With GGA-PBEsol, we obtain for Rh2O3(II)-type gallia (under biaxial strain of -2.4% in the (001) plane) a lattice parameter a of 7.189 Å, a cell length b of 4.897 Å, a unit cell dimension c of 5.223 Å, a volumetric mass density of 6.770 g/cm³, a mean nearest-neighbour distance of 1.926 Å and a minimum distance from Ga to its nearest neighbors of 1.923 Å. In experiments on unstrained Ga2O3 (corundum, R-3c), the density is 6.44 g/cm³ (calculated from unit cell).

With GGA-PBE, we obtain for Al6ScInN8 in R-3m (+1% biaxial strain in the (0001) plane) a lattice parameter a of 3.008 Å, a unit cell dimension c of 58.52 Å, a volumetric mass density of 4.711 g/cm³, a mean nearest-neighbour distance of 2.098 Å, a minimum distance from Al to its nearest neighbors of 2.061 Å and a longest Al bond length in the first coordination shell of 2.096 Å.

Calculations on NdMn2P2 in C2 with GGA-PBE yield a lattice parameter a of 11.35 Å, a cell length b of 6.568 Å, a unit cell dimension c of 6.684 Å and a ∠(a, c) of the conventional cell of 90.20 degrees.

With GGA-PBEsol, we obtain for Nd2BiO2 in I4/mmm a lattice parameter a of 3.928 Å, a unit cell dimension c of 13.63 Å, a volumetric mass density of 8.361 g/cm³, a mean nearest-neighbour distance of 2.538 Å, a minimum distance from Nd to its nearest neighbors of 2.279 Å and a longest Nd bond length in the first coordination shell of 2.279 Å. As measured, it has a = 3.993 Å (powder).

With DFT-LDA, we obtain for RbVMnO6 in Imma (+1.5% biaxial strain in the (100) plane) a lattice parameter a of 6.665 Å, a cell length b of 6.994 Å, a unit cell dimension c of 9.764 Å, a volumetric mass density of 4.193 g/cm³, a mean nearest-neighbour distance of 1.934 Å and a minimum distance from Mn to its nearest neighbors of 1.756 Å.

With GGA-PBEsol, we obtain for FeCo3 in Cmmm (+0.75% uniaxial strain parallel to [001]) a lattice parameter a of 4.957 Å, a cell length b of 6.938 Å, a unit cell dimension c of 2.499 Å, a volumetric mass density of 8.988 g/cm³, a mean nearest-neighbour distance of 2.471 Å and a minimum distance from Fe to its nearest neighbors of 2.471 Å.

With GGA-PBEsol, we obtain for BaPbZr2O6 in Amm2 (under biaxial strain of -3% in the (100) plane) a lattice parameter a of 8.469 Å, a cell length b of 5.705 Å, a unit cell dimension c of 5.773 Å, a volumetric mass density of 7.417 g/cm³, a mean nearest-neighbour distance of 2.144 Å and a minimum distance from O to its nearest neighbors of 1.998 Å.

With GGA-PBE, we obtain for CeTi2Ga2Sb in P4mm (at 1 GPa) a lattice parameter a of 4.072 Å, a unit cell dimension c of 7.708 Å, a volumetric mass density of 6.458 g/cm³, a mean nearest-neighbour distance of 2.777 Å, a minimum distance from Sb to its nearest neighbors of 2.917 Å and a longest Sb bond length in the first coordination shell of 3.098 Å.

Calculations on C15 CaAl2 in Fd-3m (at 2 GPa) with GGA-PBEsol yield a lattice parameter a of 7.866 Å, a volumetric mass density of 2.567 g/cm³, a mean nearest-neighbour distance of 2.941 Å, a minimum distance from Al to its nearest neighbors of 2.781 Å, a longest Al bond length in the first coordination shell of 2.781 Å and a dilatation ΔV/V of -3.107 %. Measurements on CaAl2 (C15 (Cu2Mg type), Fd-3m) at ambient pressure find a = 8.04 Å (diffraction). Measurements on CaAl2 (Fd-3m) at ambient pressure find a density of 2.405 g/cm³ (X-ray density).

Calculations on ZrHf2C2Si in P3m1 (under biaxial strain of -1.2% in the (0001) plane) with GGA-PBEsol yield a lattice parameter a of 3.244 Å, a unit cell dimension c of 9.357 Å, a volumetric mass density of 9.743 g/cm³, a mean nearest-neighbour distance of 2.341 Å, a minimum distance from Hf to its nearest neighbors of 2.221 Å and a longest Hf bond length in the first coordination shell of 2.324 Å.

Calculations on WCrTe4 in P-6m2 (under biaxial strain of -1.2% in the (0001) plane) with rev-vdW-DF2 yield a lattice parameter a of 3.537 Å, a unit cell dimension c of 13.92 Å, a volumetric mass density of 8.214 g/cm³, a mean nearest-neighbour distance of 2.703 Å, a minimum distance from W to its nearest neighbors of 2.738 Å and a longest W bond length in the first coordination shell of 2.738 Å.

Calculations on Re4As6S3 in R3m (-1% uniaxial strain parallel to [11-20]) with GGA-PBEsol yield a lattice parameter a of 6.965 Å, a unit cell dimension c of 17.17 Å, a volumetric mass density of 8.971 g/cm³, a mean nearest-neighbour distance of 2.381 Å, a minimum distance from S to its nearest neighbors of 2.317 Å and a longest S bond length in the first coordination shell of 2.333 Å.

Calculations on GaAlAsSb in Pmm2 with GGA-PBE yield a lattice parameter a of 4.230 Å, a cell length b of 4.238 Å, a unit cell dimension c of 5.986 Å, a volumetric mass density of 4.541 g/cm³ and a mean nearest-neighbour distance of 2.559 Å.

With GGA-PBE, we obtain for lanthanum scandium oxide in C2/m a lattice parameter a of 13.25 Å, a cell length b of 3.801 Å, a unit cell dimension c of 6.317 Å, a volumetric mass density of 5.356 g/cm³, a mean nearest-neighbour distance of 2.168 Å and a ∠(a, c) of the conventional cell of 115.4 degrees. In the lab, LaScO3 (perovskite, Pnma) shows a density of 5.786 g/cm³ (from unit-cell volume).

With GGA-PBEsol, we obtain for GaAl2PAs2 in P3m1 (-0.5% uniaxial strain parallel to [0001]) a lattice parameter a of 3.968 Å, a unit cell dimension c of 9.650 Å, a volumetric mass density of 3.843 g/cm³, a mean nearest-neighbour distance of 2.408 Å, a minimum distance from Al to its nearest neighbors of 2.369 Å and a longest Al bond length in the first coordination shell of 2.451 Å.

With GGA-PBE, we obtain for potassium nonachlorodimolybdate(III) in P63/mmc (under biaxial strain of +1.2% in the (0001) plane) a lattice parameter a of 7.259 Å, a unit cell dimension c of 17.55 Å, a volumetric mass density of 2.605 g/cm³, a mean nearest-neighbour distance of 2.636 Å, a minimum distance from K to its nearest neighbors of 3.317 Å and a longest K bond length in the first coordination shell of 4.037 Å.

Calculations on Cu2InGaO4 in P-3m1 (under biaxial strain of -1.2% in the (0001) plane) with GGA-PBEsol yield a lattice parameter a of 3.100 Å, a unit cell dimension c of 11.62 Å, a volumetric mass density of 6.452 g/cm³, a mean nearest-neighbour distance of 1.898 Å, a minimum distance from In to its nearest neighbors of 2.139 Å and a longest In bond length in the first coordination shell of 2.139 Å.

Calculations on SnPbZr2O6 in Pmm2 (+0.75% uniaxial strain parallel to [010]) with GGA-PBE yield a lattice parameter a of 4.127 Å, a cell length b of 8.367 Å, a unit cell dimension c of 4.324 Å, a volumetric mass density of 6.721 g/cm³, a mean nearest-neighbour distance of 2.134 Å and a minimum distance from Zr to its nearest neighbors of 1.967 Å.

Calculations on In2GaAlN4 in P3m1 with GGA-PBE yield a lattice parameter a of 3.367 Å, a unit cell dimension c of 11.06 Å, a volumetric mass density of 5.846 g/cm³, a mean nearest-neighbour distance of 1.992 Å, a minimum distance from Al to its nearest neighbors of 1.876 Å and a longest Al bond length in the first coordination shell of 2.018 Å.

Calculations on Ba2LaCr3O9 in C2 with PBE+U yield a lattice parameter a of 9.672 Å, a cell length b of 5.604 Å, a unit cell dimension c of 6.861 Å and a ∠(a, c) of the conventional cell of 90.30 degrees.

Calculations on In2GaSb3 in I-4m2 (under biaxial strain of +2% in the (001) plane) with GGA-PBE yield a lattice parameter a of 4.688 Å, a unit cell dimension c of 19.10 Å, a volumetric mass density of 5.260 g/cm³, a mean nearest-neighbour distance of 2.815 Å, a minimum distance from In to its nearest neighbors of 2.870 Å and a longest In bond length in the first coordination shell of 2.873 Å.

Calculations on W2Mo2S5Se3 in P3m1 (under biaxial strain of +3.6% in the (0001) plane) with r2SCAN+D3(BJ) yield a lattice parameter a of 3.331 Å, a unit cell dimension c of 24.90 Å, a volumetric mass density of 6.640 g/cm³, a mean nearest-neighbour distance of 2.462 Å, a minimum distance from S to its nearest neighbors of 2.432 Å and a longest S bond length in the first coordination shell of 2.443 Å.

Calculations on InGa2AlO6 in R3 with GGA-PBE yield a lattice parameter a of 5.143 Å, a unit cell dimension c of 13.65 Å, a volumetric mass density of 6.009 g/cm³, a mean nearest-neighbour distance of 1.953 Å, a minimum distance from Ga to its nearest neighbors of 1.949 Å and a longest Ga bond length in the first coordination shell of 2.129 Å.

With r2SCAN meta-GGA, we obtain for WMo3 in C2/m (under biaxial strain of -1% in the (010) plane) a lattice parameter a of 9.392 Å, a cell length b of 4.502 Å, a unit cell dimension c of 6.257 Å, a volumetric mass density of 12.56 g/cm³, a mean nearest-neighbour distance of 2.708 Å and a minimum distance from Mo to its nearest neighbors of 2.708 Å.

With GGA-PBEsol, we obtain for TaMoN in P4/nmm a lattice parameter a of 3.068 Å, a unit cell dimension c of 7.752 Å, a volumetric mass density of 13.24 g/cm³ and a mean nearest-neighbour distance of 2.169 Å. As measured, it has a = 3.081, c = 7.8 Å (Z phase, filled θ-CuTi type).

Calculations on beta-Si3N4 in P63/m (+1.2% biaxial strain in the (0001) plane) with GGA-PBEsol yield a lattice parameter a of 7.716 Å, a unit cell dimension c of 2.897 Å, a volumetric mass density of 3.119 g/cm³, a mean nearest-neighbour distance of 1.746 Å, a minimum distance from Si to its nearest neighbors of 1.746 Å and a longest Si bond length in the first coordination shell of 1.755 Å. When unstrained Si3N4 (P63/m) is measured, the density is 3.21 g/cm³ (ceramic, 298 K, hot-pressed with 1% MgO, buoyancy). When unstrained Si3N4 (β, P63/m) is measured, a = 7.608, c = 2.91 Å.

Calculations on HfZr3O8 in Pmm2 with GGA-PBE yield a lattice parameter a of 3.617 Å, a cell length b of 7.233 Å, a unit cell dimension c of 5.278 Å, a volumetric mass density of 6.976 g/cm³, a mean nearest-neighbour distance of 2.075 Å and a minimum distance from Hf to its nearest neighbors of 2.070 Å.

With r2SCAN+rVV10, we obtain for TaMoPt2Se8 in P-6m2 (-1.6% uniaxial strain along [1-100]) a lattice parameter a of 3.419 Å, a unit cell dimension c of 25.12 Å, a volumetric mass density of 8.396 g/cm³, a mean nearest-neighbour distance of 2.544 Å, a minimum distance from Se to its nearest neighbors of 2.499 Å and a longest Se bond length in the first coordination shell of 2.595 Å.

With GGA-PBE, we obtain for La3YO6 in P3m1 a lattice parameter a of 3.877 Å, a unit cell dimension c of 12.22 Å, a volumetric mass density of 6.281 g/cm³ and a mean nearest-neighbour distance of 2.383 Å.

Calculations on HfZrN2O in Cm (under biaxial strain of +1.5% in the (010) plane) with r2SCAN meta-GGA yield a lattice parameter a of 13.89 Å, a cell length b of 3.233 Å, a unit cell dimension c of 8.304 Å, a volumetric mass density of 8.527 g/cm³, a mean nearest-neighbour distance of 2.139 Å and a minimum distance from Hf to its nearest neighbors of 2.058 Å.

Calculations on YAgOS in I-4m2 (at 6 GPa) with GGA-PBE yield a lattice parameter a of 5.135 Å, a unit cell dimension c of 10.41 Å, a volumetric mass density of 5.923 g/cm³, a mean nearest-neighbour distance of 2.451 Å, a minimum distance from S to its nearest neighbors of 2.568 Å and a longest S bond length in the first coordination shell of 2.628 Å.

With PBE+D3(BJ), we obtain for TiSn2S3Se3 in P3m1 (under biaxial strain of +0.8% in the (0001) plane) a lattice parameter a of 3.686 Å, a unit cell dimension c of 17.42 Å, a volumetric mass density of 5.008 g/cm³, a mean nearest-neighbour distance of 2.584 Å, a minimum distance from S to its nearest neighbors of 2.452 Å and a longest S bond length in the first coordination shell of 2.593 Å.